DFT results

Within MACE-MPA-0 (machine-learned potential), Si$_{2}$CGe (Fmm2, orthorhombic) (-1.6% uniaxial strain along [001]) is found to have a V/N of 16.1 A^3/atom.

L12 NbZn$_{3}$ (Pm-3m, cubic) was studied in N12, where its V/N equals 14.8 A^3/atom. When NbZn3 (Pm-3m) is measured, the volume is 15.22 Å³/atom (diffraction).

Within Stillinger-Weber (force field), CdHgSeTe (R3m) (+1% biaxial strain in the (0001) plane) is found to have a V/N of 31.2 A^3/atom.

ZnSiF6 (R-3) was studied in r2SCAN+D4+SOC, where its V/N equals 10.8 A^3/atom.